Calculated properties

| compound | space group | functional | formation energy [eV per atom] | lab value |
|---|---|---|---|---|
| trigonal B3PAsSb | P3m1 | PBE | 0.1 | - |
| Pt2Ni2GeSi3 | Pm | PBE | -0.5 | - |
| LiIn2 | P-3m1 | PBEsol | -0.2 | - |
| ilmenite-type TaLiO3 | - | revTPSS | -2.6 | TaLiO3 (rhombohedral, R3c): formation enthalpy -1416 kJ/mol (powder, 298 K, oxide melt solution calorimetry with thermochemical cycle) |